Computed values

Measurements on N2 (Pa-3) find an optical gap of 8.5 eV (film, 6 K, VUV absorption).
Task: estimate the GW (G0W0 from HSE06) result for N [Cmcm] (at 1.5 GPa).
Answer: calculated VBM–CBM gap 13.36 eV

Q: What does HSEsol give for CPb5Si10 [P3m1, No. 156] (in the unit cell of Sn5Si10C)?
A: The calculated VBM–CBM gap is 0.00 eV.

Task: estimate the evGW0@r²SCAN result for Ge5Si3 [R3m, No. 160] (+3% (0001) biaxial strain, out-of-plane dimension fixed).
Answer: calculated VBM–CBM gap 0.72 eV

Experimentally, FeAl (Pm-3m) has a band gap of 0 eV (metallic, no gap).
Q: What does WC give for iron monoaluminide [Pnma, No. 62]?
A: The calculated VBM–CBM gap is 0.00 eV.

Task: estimate the HSE06 hybrid DFT result for MgHg3S4 [P-43m].
Answer: calculated VBM–CBM gap 1.33 eV

Task: estimate the r2SCAN meta-GGA result for Ba6MoO12W [R-3, No. 148].
Answer: calculated VBM–CBM gap 2.91 eV

Task: estimate the GGA-PBEsol result for As3PRu2 [Pm, No. 6] (under biaxial strain of -2.4% in the (001) plane).
Answer: calculated VBM–CBM gap 0.26 eV

Q: What does HSE06 hybrid DFT give for CdSe3Te2Zn4 [Cm, No. 8]?
A: The calculated VBM–CBM gap is 1.64 eV.

Task: estimate the r²SCAN-L result for Ge3SeSnTe3 [R3m, No. 160].
Answer: calculated VBM–CBM gap 0.61 eV

Task: estimate the GGA-PBEsol result for Ir6LiAl5 [Cmmm] (+1.5% uniaxial strain along [001], other dimensions held).
Answer: calculated VBM–CBM gap 0.00 eV

Task: estimate the revPBE0 result for Al5GaInP7 [R3m, No. 160] (under biaxial strain of -1% in the (0001) plane).
Answer: calculated VBM–CBM gap 2.43 eV

Q: What does AM05 give for Cu3InPbS4 [Ama2, No. 40] (in the unit cell of BaCu3InS4)?
A: The calculated VBM–CBM gap is 0.72 eV.

Q: What does HSE06 hybrid DFT give for Sr2BiSbO6 [R-3] (on the lattice of Ca2BiSbO6)?
A: The calculated VBM–CBM gap is 3.42 eV.

Q: What does HSE06 hybrid DFT give for neptunium monosulfide [Fm-3m, No. 225] (under biaxial strain of +0.8% in the (001) plane)?
A: The calculated VBM–CBM gap is 0.00 eV.

Q: What does HSE06 hybrid DFT give for Li2ZnBr2I2 [P1]?
A: The calculated VBM–CBM gap is 4.55 eV.

Task: estimate the MS2 result for Bi3In3Te8Zr [R-3m, No. 166].
Answer: calculated VBM–CBM gap 0.00 eV

Task: estimate the OFR2 result for Hf4MoTi [Amm2, No. 38] (at 2 GPa).
Answer: calculated VBM–CBM gap 0.00 eV

Q: What does r²SCAN+rVV10 give for SeSnTe [C2/m, No. 12] (in the unit cell of PtSeTe)?
A: The calculated VBM–CBM gap is 0.00 eV.

Task: estimate the PBEsol+U+SOC result for Ge2LaNiRu [I-4m2, No. 119].
Answer: calculated VBM–CBM gap 0.00 eV

Task: estimate the r2SCAN meta-GGA result for CuTeAsSe [R3m].
Answer: calculated VBM–CBM gap 0.39 eV

Task: estimate the DFT-LDA result for CuGaIrZn [I-4m2, No. 119] (+2.4% (001) biaxial strain, out-of-plane dimension fixed).
Answer: calculated VBM–CBM gap 0.00 eV

Task: estimate the rev-vdW-DF2 result for ytterbium oxide chloride [R-3m, No. 166] (ε_[11-20] = -2%, uniaxial) (remark: 4f levels left out).
Answer: calculated VBM–CBM gap 4.49 eV

Task: estimate the PBEsol+DMFT result for D0a Ni3Ta (ε_[100] = +1%, uniaxial).
Answer: calculated VBM–CBM gap 0.00 eV

In the lab, unstrained SiC (α (hexagonal), P63mc) shows a band gap of 2.9 eV.
Q: What does SG4 give for 36H-carborundum (under biaxial strain of -0.75% in the (0001) plane)?
A: The calculated VBM–CBM gap is 1.60 eV.

Q: What does r²SCANh give for Ruddlesden-Popper Ba2SnO4 [I4/mmm] (+2% uniaxial strain along [110], other dimensions held)?
A: The calculated VBM–CBM gap is 4.18 eV.

Task: estimate the HSE06 hybrid DFT result for Ag6Ir [I4/mmm, No. 139].
Answer: calculated VBM–CBM gap 0.00 eV

Experimentally, unstrained HfSiO4 (amorphous) has a band gap of 6.0 eV.
Task: estimate the HSE06 hybrid DFT result for hafnon (hafnium orthosilicate) (ε_[001] = +1%, uniaxial).
Answer: calculated VBM–CBM gap 7.22 eV

Q: What does HSE06 hybrid DFT give for AgAl5Cu4 [P4/mmm, No. 123] (ε_[110] = -1.2%, uniaxial)?
A: The calculated VBM–CBM gap is 0.00 eV.

Task: estimate the evGW@r²SCAN result for delta-tripotassium hexafluoroaluminate (+2% (001) biaxial strain, out-of-plane dimension fixed).
Answer: calculated VBM–CBM gap 11.65 eV

Q: What does evGW@r²SCAN give for La2NaO4Rb [P-6m2, No. 187]?
A: The calculated VBM–CBM gap is 5.86 eV.

Q: What does PBEsol+DMFT give for CuLiO4Sr2 [P4/mmm, No. 123]?
A: The calculated VBM–CBM gap is 1.50 eV.

Task: estimate the r²SCAN+D3(BJ) result for Au2F5Pd [C2/m, No. 12] (ε_[100] = -1%, uniaxial).
Answer: calculated VBM–CBM gap 0.00 eV